According to r²SCAN, Zr₂SnSSe₅ [Cm] (+0.8% biaxial strain in the (001) plane) (remark: doubtful: the gap is so narrow that the bands may be crossed or inverted) has a calculated smallest direct gap of 0.525 eV. According to HSE06+D3(BJ), C₁₂H₁₂O₄ [C2/m] (at 4.5 GPa) has a calculated smallest direct gap of 5.769 eV. At the HSE06+D3 level, C16H8N2 [P-1] (at 2 GPa) shows a calculated smallest direct gap of 2.037 eV. According to HSE06+D3(BJ), C₁₀H₂₀N₆NiO₈S₂ [P-1] (at 0.5 GPa) (remark: doubtful: the cell isn't fully relaxed) has a calculated smallest direct gap of 3.690 eV. At the r2SCANh level, MgNa₂SnS₄ [P-42m] shows a calculated smallest direct gap of 2.790 eV. According to HSE06+D3(BJ), C₂HCl₅ [Pnma] (+2.4% uniaxial strain along [001]) has a calculated smallest direct gap of 6.093 eV and a hole mass (harmonic mean over directions) of 3.725 m_e. According to revTPSS, K5AuCl4 [C2/m] has a calculated smallest direct gap of 3.484 eV. According to SOGGA, BaCdBiF [P4/nmm] has a calculated smallest direct gap of 0.155 eV. According to B3PW91, PbPtO₄ [I4₁md] has a calculated smallest direct gap of 2.344 eV. As measured, unstrained SiO2 (P42/mnm) has an optical gap of 8.75 eV (single crystal, 290 K, optical absorption threshold). According to HSE06, moganite (SiO2) [C2/c] (+1.6% biaxial strain in the (010) plane, other dimensions held) has a calculated smallest direct gap of 7.852 eV. According to PBEsol+D3(BJ), C₄H₁₅B₁₁Br₆Pb [P-1] has a calculated smallest direct gap of 3.664 eV. According to r²SCAN, Cu3P [Pm-3m] has a calculated smallest direct gap of 0.589 eV. As measured, In2Ge2O7 (C2/m) has a band gap of 4.43 eV. According to HSE06, thortveitite-type In₂Ge₂O₇ has a calculated smallest direct gap of 3.900 eV and a hole mass (harmonic mean over directions) of 1.404 m_e. At the PBEsol level, ScOF [R-3m] shows a calculated smallest direct gap of 4.484 eV. According to HSE06, Pb₅SSe₄ [C2/m] has a calculated smallest direct gap of 0.812 eV. According to r²SCAN, Ba2SrZr2HfO9 [P-3m1] has a calculated smallest direct gap of 4.109 eV. According to TASK, ZnAl₂Se₂S₂ [P-4] has a calculated smallest direct gap of 4.267 eV. In the lab, Ag3AuTe2 (I4132) shows a band gap of 0.58 eV (cubic petzite, powder, 300 K, UV-Vis-NIR diffuse reflectance). According to TASK, petzite (Ag₃AuTe₂) has a calculated smallest direct gap of 0.597 eV. According to evGW@r2SCAN, C₂I₄O₂Pt₂ [C2/c] (at 2 GPa) has a calculated smallest direct gap of 3.374 eV. In the lab, unstrained WO3 (P21/c) shows a smallest direct gap of 3.5 eV (direct optical gap, photoelectrochemical). At the HSE06 level, hexagonal WO₃ [P6/mmm] (+2% biaxial strain in the (11-20) plane, other dimensions held) shows a calculated smallest direct gap of 2.372 eV, an energy relative to the unstrained cell of 19.27 meV/atom and a mean in-plane stress, positive in tension of 10.37 GPa. At the HSE06+D3 level, CO [Pnma] (at 0.5 GPa) shows a calculated smallest direct gap of 7.424 eV and a median energy of the optical transitions of 12.77 eV. According to PBEsol, CsCdCoH₆ [P312] (at 12 GPa) has a calculated smallest direct gap of 1.789 eV. At the HSE06@PBE level, Ge₂SnSiO₈ [Imm2] shows a calculated smallest direct gap of 3.732 eV. According to HSE06, PbO₂ [Pnma] (+0.75% biaxial strain in the (010) plane) (remark: doubtful) has a calculated smallest direct gap of 0.640 eV.